Calculations on Cd6S2SeTe3 (space group P3m1) (+1% uniaxial strain along [0001]) with SevenNet-l3i5 (machine-learned potential) yield a volume of 31.9 A^3/atom.
Calculations on Cd2TaN3 (space group C2/m) (+1.6% axial strain in the [100] direction) with PET-OMAD-S (machine-learned potential) yield a volume of 12.4 A^3/atom.
Calculations on C6H11NO2 (space group Pna2_1) (under 6 GPa pressure) with HSE06+D3 yield a volume of 6.5 A^3/atom.
With r2SCAN meta-GGA, we obtain for Sn2PN3 (space group P2_1) a volume of 13.5 A^3/atom.
With HSE06 hybrid DFT, we obtain for Ca4Mg4Si3Ge (space group I4mm) a volume of 23.4 A^3/atom.
With PET-OMat-S (machine-learned potential), we obtain for TiTa2Ge6 (space group C222) (+1.6% uniaxial strain along [001]) a volume of 16.4 A^3/atom.
With r²SCAN-L, we obtain for HfPd4Sn3 (space group R-3m) a volume of 18.9 A^3/atom.
Calculations on Ni4BSi (space group P4/mmm) with PET-OMat-S (machine-learned potential) yield a volume of 10.9 A^3/atom.
With DFT-LDA, we obtain for wurtzite ZnSe (space group P63mc) (+3% uniaxial strain along [11-20]) a volume of 22.1 A^3/atom. Experiment gives unstrained ZnSe (P63mc) a volume of 22.39 Å³/atom (diffraction).
With r²SCAN+D3(BJ), we obtain for Zr4N4BrClI2 (space group Fmm2) a volume of 22.5 A^3/atom.
With BLYP, we obtain for AuCu5 (space group P-62m) a volume of 13.6 A^3/atom.
Calculations on S (space group P3_121) with GGA-PBEsol (remark: doubtful) yield a volume of 24.9 A^3/atom. When S (Fddd) is measured, the volume is 25.52 Å³/atom (diffraction).